Simulation summary

Crystal & Space group & Case & Functional & Remark & Result & measured \\
\hline
SbInNi₂O₆ & R3 & +3% biaxial strain in the (0001) plane & PBEsol & doubtful: the gap is so narrow that the bands may be crossed or inverted & computed band-gap energy 0.09 eV & - \\
MgSiO3 & Cm & -0.75% biaxial strain in the (100) plane & SevenNet-0 (machine-learned potential) & doubtful: it relaxed to a cell whose proportions differ from the given one's by over 8% & atomic volume 10.5 Å³/atom & unstrained MgSiO3 (Pbca): volume = 10.40 Å³/atom (diffraction) \\